DFT results

BeSnSb2(110) surface (No. 122), 10.7 Å film by DFT-HSE06 -> calculated min. direct gap 0.690 eV
famatinite Cu3SbS4, Na_{Cu} (site 1 of 2), 1 in 12 by DFT-r2SCAN -> DOS near E_F (about ±0.4 eV) 0.221 states/eV per atom
CuTa2O6 (No. 44) by SevenNet-l3i5+D3(BJ) (machine-learned potential) -> E_f -2.2 eV atom⁻¹
Pb2HgS3(100) surface (No. 12), 6.0 Å film by DFT-HSE06 -> calculated bandgap 0.7 eV
Zn2OS (No. 122) by SevenNet-0 (machine-learned potential) (remark: without LO-TO splitting) -> highest-frequency Γ mode without LO–TO splitting 402 cm⁻¹
HfWN2 (No. 174) by PET-MAD-S 1.6 (machine-learned potential) -> E_f -1.1 eV atom⁻¹
YMoN3(001) surface (No. 15), 11.5 Å film by DFT-HSE06 -> valence band maximum below the vacuum level 6.3 eV
Ba2AgO4(001) surface (No. 139), 6.4 Å film by DFT-HSE06 -> work function 3.7 eV
Pt4NiAu (No. 123) by PBEsol+DMFT -> maximum long-time d-shell magnetic moment in the paramagnetic phase 0.378 Bohr magnetons, instantaneous d-shell moment (maximum over sites) 1.062 Bohr magnetons
PtSe2 (No. 166), free-standing 2D crystal, 3 layers by r²SCAN+rVV10 -> average nearest-neighbour interatomic distance 2.508 Å, thickness between the outermost atoms 13.80 Å, avg. interlayer spacing 5.580 Å
HfPtSi2 (Pmn21), (010) surface, 11.4 Å film by r²SCAN+rVV10 -> work function 4.0 eV
Ba2LaNbO6 (No. 12), Pb_{Nb}, 1 in 4 by DFT-HSE06 -> calculated width of the largest electronic gap close to E_F 3.512 eV, calculated HOMO-LUMO gap 0.000 eV, net spin magnetic moment per cell 1 Bohr magnetons, largest on-site spin moment 0.176 Bohr magnetons
La8P3NS3 (R-3m), As substituting for P, 1 in 6 by DFT-HSE06 (remark: doubtful: it includes the strain energy of another functional's geometry) -> substitutional energy 0.2 eV
Mo3VSe8 (P-6m2) by DFT-r2SCAN -> largest on-site spin moment 1.095 Bohr magnetons
Li2NbO3 (No. 12), Zn_{Li} (site 3 of 3), 1 in 12 by r²SCAN+D3(BJ)-ATM -> net spin magnetic moment per cell 1 Bohr magnetons, largest on-site spin moment 0.248 Bohr magnetons
NaNiO6I (No. 149), neutral I_{i}, 27-atom cell by r²SCAN+rVV10 -> net spin magnetic moment per cell 3 Bohr magnetons, largest on-site spin moment 0.876 Bohr magnetons
BaPtSi3(100) surface (No. 107), 8.8 Å film by GAM -> calculated bandgap 0.0 eV [lab value: bulk BaPtSi3 (BaNiSn3 type, I4mm): band gap = 0 eV (a metal, no gap)]
SrMg2Bi2 (No. 2), Y_{Sr}, 1 in 5 by DFT (LDA) (remark: doubtful: it includes the strain energy of another functional's geometry) -> substitutional energy 1.4 eV
Ag2HgGeSe4 (No. 121) by HISS+SOC -> calculated min. direct gap 0.739 eV
chalcopyrite ZnSnAs2, Se_{Zn}, 1 in 10 by DFT-r2SCAN -> calculated width of the largest electronic gap close to E_F 0.531 eV, calculated HOMO-LUMO gap 0.531 eV [lab value: undoped ZnSnAs2 (I-42d): band gap = 0.59 eV (single crystal)]
Ti2V2W3 (No. 166), neutral vanadium on the W site (8-fold site), 28-atom cell by SOGGA -> DOS near E_F (about ±0.4 eV) 1.378 states/eV per atom
Na5InS4 (No. 11), neutral Va_{S} (site 2 of 3), 40-atom cell, from the pure elements by DFT-HSE06 (remark: doubtful: it includes the strain energy of another functional's geometry) -> formation energy E_f 2.8 eV
In2TeMoO8(010) surface (No. 65), 10.4 Å film by r²SCAN+SOC -> electron affinity χ 5.3 eV
Ba2Sr6Ca(110) surface (No. 12), 10.8 Å film by DFT-HSE06 (remark: doubtful: it includes the strain energy of another functional's geometry) -> surface formation energy 0.4 J/m²